Calculated properties

compound  symmetry  system  observed  theory  remark  result
boron monoselenide (BSe)  -  freestanding sheet, bilayer, parallel stacking, Se over B  -  r2SCAN+D3(BJ)  -  EA 2.99 eV
Cr3Si-type trimolybdenum silicide  -  -  volume 14.61 Å³/atom (diffraction)  PET-MAD-S 1.6 (machine-learned potential)  -  mean atomic volume 14.6 Å³/atom
La₂Y₂GePTe₂  Cmm2  superlattice, 2/2 stacking  -  HSE06  -  E_form -1.53 eV per atom
sodium copper zirconium sulfide NaCuZrS₃  Cmcm  -  -  r²SCAN  doubtful  electron effective mass 0.68 m₀